When MoWGe4 in Cmmm is calculated with LDA, the average volume per atom is 14.7 A^3/atom.
We ran PBEsol on GaAl2BN4 in No. 121 (at 9 GPa) and found that its linear birefringence (e-ray index minus o-ray index) is -0.049.
We ran SevenNet-0 (machine-learned potential) on LiAs3O8 in No. 12 and found that its lowest zone-centre optic mode frequency (negative when imaginary) is -137.5 cm⁻¹.
When KGaH in No. 166 is calculated with PBEsol, the bulk elastic modulus is 21 GPa.
We ran r²SCAN+rVV10 on Pb8S3SeTe4 in R-3m and found that its computed band gap is 0.83 eV.
We ran optB86b-vdW on SbO2At in No. 63 (-2% biaxial strain in the (001) plane) and found that its density of states N(E) averaged over approximately EF ± 0.2 eV is 0.311 states/eV per atom.
We ran PBEsol on LiNbO3-type ZnGeO3 in R3c (remark: without LO-TO splitting) and found that its ω_max(Γ) is 714 cm⁻¹.
When α-Zn2V2O7 (+0.75% shear strain between [010] and [100]) is calculated with PBEsol, the εs is 9.9. As measured, unstrained Zn2V2O7 (C2/c) has a static permittivity of 9.67 (polycrystal, microwave dielectric measurement).
We ran HSE12s on Al3PSb2 in No. 119 (at 1.5 GPa) and found that its computed band gap is 1.44 eV.
We ran HSE06 on AgAlTe2 in No. 31 (-0.8% biaxial strain in the (100) plane) and found that its computed band gap is 0.67 eV. As measured, unstrained AgAlTe2 (I-42d) has a band gap of 2.27 eV (300 K, room-temperature measurement quoted from Tell et al.).
We ran r2SCAN on Hg2B in No. 164 and found that its computed band gap is 0.00 eV.
When ordered Sn0.5Ge3.5C in No. 119 is calculated with r²SCAN+D3(BJ), the density of states N(E) averaged over approximately EF ± 0.2 eV is 0.165 states/eV per atom.
We ran MACE-MPA-0 (machine-learned potential) on SrCu3SO3 in No. 6 (remark: doubtful: the cell and its end members may not have kept one structure) and found that its E_mix (ref. SrCu3O4 and SrCu3S4, both Cmmm) is 94.72 meV atom⁻¹.
We ran GW (G₀W₀@PBE) on SiH3Br in No. 36 and found that its computed band gap is 7.57 eV.
We ran r2SCAN on K3AgCl4 in No. 65 and found that its computed minimum direct band gap is 3.640 eV.
When ordered Ga0.75Al0.25P0.5Sb0.5 in No. 156 (-1% uniaxial strain along [11-20]) is calculated with HSE06, the strain energy per atom is 0.800 meV atom⁻¹ and the uniaxial stress (tension positive) is -1.067 GPa.
We ran N12 on In2SnS in I-42d and found that its formation energy from the elements is -0.09 eV/atom.
When MgTaZn in P4/nmm is calculated with MACE-MPA-0 (machine-learned potential) (remark: without LO-TO splitting), the ω_max(Γ) is 214 cm⁻¹.
We ran PET-OMat-S (machine-learned potential) on ordered Hf1.5Ti0.5Ge in No. 42 and found that its average volume per atom is 18.8 A^3/atom.
When TaTiMn4 in F-43m is calculated with r2SCAN (remark: doubtful; without LO-TO splitting), the ω_max(Γ) is 391 cm⁻¹.
We ran LDA on MgGeN2 in No. 122 and found that its average volume per atom is 11.5 A^3/atom.
When Cs2MoOBr5 in No. 107 (-1.5% biaxial strain in the (001) plane) is calculated with r2SCAN (remark: without LO-TO splitting), the ω_max(Γ) is 976 cm⁻¹.
We ran HSE06 on ordered Hf0.5Ti0.5C in No. 59 and found that its formation energy from the elements is -0.98 eV/atom.
When β-Si3N4 in P63/m (at 9 GPa) is calculated with DD-RSH-CAM, the computed band gap is 7.14 eV. Measurements on Si3N4 (amorphous) at ambient pressure find a band gap of 5.0 eV (approximate value).